Within GW (G0W0@r²SCAN), Ba₂ZnO₃ in Pnma, no. 62 (using the Sr₂ZnO₃ cell parameters) is found to have a calculated smallest direct gap of 4.306 eV.
LiC₂O₂ in C2/m, no. 12 (biaxially strained by -1% in the (010) plane) was studied in PBEsol (remark: without LO-TO splitting), where its top optical phonon equals 1838 cm⁻¹.
Within r²SCAN, Y2BiSbO8 in Cmmm is found to have a mean electron mass of 0.32 electron masses.
As₂Se₃ in R3̄m, no. 166 (biaxially strained by +2.4% in the (0001) plane) was studied in rev-vdW-DF2, where its energy relative to the unstrained cell equals 8.551 meV/atom and its mean in-plane stress, positive in tension equals 2.410 GPa.
SrF₂ in Pnnm, no. 58 was studied in PET-OMat-S (machine-learned potential), where its volume equals 20.1 Å³ per atom. In experiments on SrF2 (Fm-3m), the volume is 16.26 Å³/atom (diffraction).
Within HSE06, Hf₂Zr₂CN₃ in Cmmm, no. 65 is found to have a calculated band gap of 0.00 eV.
Within r²SCAN, La2Rh in R-3m is found to have a lattice constant a of 4.252 Å, a lattice constant c of 18.46 Å, a density of 6.562 g/cm³ and a mean distance to the nearest neighbour of 2.874 Å.
L12 Pt₃In in Pm3̄m, no. 221 (+1.6% biaxial strain in (111), no Poisson relaxation) was studied in PBEsol (remark: without LO-TO splitting), where its top optical phonon equals 173 cm⁻¹.
Within r²SCAN, BeLiVO₄ in I4̄, no. 82 is found to have a calculated band gap of 4.02 eV.
Y2LuAlO6 in R-3 was studied in PBEsol, where its shear modulus (Hill average) equals 74.72 GPa, its Young's modulus (Hill average) equals 191.1 GPa, its elastic constant C11 equals 326.5 GPa, its elastic constant C12 equals 127.9 GPa and its elastic constant C13 equals 54.20 GPa.
RuPdO₂ in R3̄m, no. 166 was studied in HSE06, where its lowest optical phonon at the zone centre (negative if imaginary) equals 139.4 cm⁻¹.
Fr₂Tl₂IBr₃ in Pm, no. 6 was studied in PBEsol, where its mean electronic relative permittivity equals 3.791 and its long-wavelength refractive index (mean over directions) equals 1.947.
Within SevenNet-l3i5 (machine-learned potential), Ba₂S₃ in Cmc2₁, no. 36 is found to have a volume of 30.8 Å³ per atom.
Within PBEsol+D3, BaSI in C2/m, no. 12 is found to have a volume of 34.1 Å³ per atom.
MgTaPt₆ in Cmmm, no. 65 was studied in PET-MAD-S 1.6 (machine-learned potential), where its energy of formation equals -0.67 eV per atom.
WTi₃ in Cmmm, no. 65 was studied in PET-MAD-S 1.6 (machine-learned potential), where its volume equals 16.8 Å³ per atom.
MgVI₄ in R3̄m, no. 166 (ε_[112̄0] = +3.6%, uniaxial) was studied in r²SCAN+rVV10, where its calculated band gap equals 2.07 eV.
Within PBEsol, K₄H₄TeSSe₂ in Cm, no. 8 is found to have a lowest optical phonon at the zone centre (negative if imaginary) of 30.91 cm⁻¹, a mean electronic relative permittivity of 3.380 and a long-wavelength refractive index (mean over directions) of 1.839.
Within optB88-vdW, SnPtS2Te2 in P3m1 is found to have a calculated band gap of 0.00 eV.
Within HSE06, SrCO₃ in C2/m, no. 12 is found to have a shortest distance from Sr to another atom of 2.430 Å.
Within r²SCAN, hexagonal InGaO3 in P63/mmc (-2.25% uniaxial strain along [11-20], other dimensions held) is found to have a lowest optical phonon at the zone centre (negative if imaginary) of 85.94 cm⁻¹, a mean electronic relative permittivity of 4.028 and a long-wavelength refractive index (mean over directions) of 2.007.
Sc₂AsTe in P6₃/mmc, no. 194 was studied in r²SCAN, where its resistivity at 300 K equals 26.0 μΩ cm.
Sn₃Pb₂SeTe₄ in C2/m, no. 12 was studied in r²SCAN, where its mean distance from Pb to its 6 nearest neighbours equals 3.225 Å and its mean distance from Sn to its 6 nearest neighbours equals 3.158 Å.
Within HSE06, CsInI₂ in C2/c, no. 15 is found to have a calculated smallest direct gap of 3.004 eV.